DFT (PBEsol) gives LiSn in P4/mmm a volume of 20.2 Å³ per atom. Measurements on LiSn (P2/m) find a volume of 20.53 Å³/atom (diffraction).
DFT (r2SCAN) gives Nb6RhAu in Pm-3 a volume of 17.4 Å³ per atom.
DFT (PBEsol) predicts that TiP₂ in C2/m, #12 has a formation energy per atom of -0.76 eV/atom.
DFT (r2SCAN) predicts that RbSeO2F in P21/m has a net magnetic moment μ of 0.00 Bohr magnetons per atom.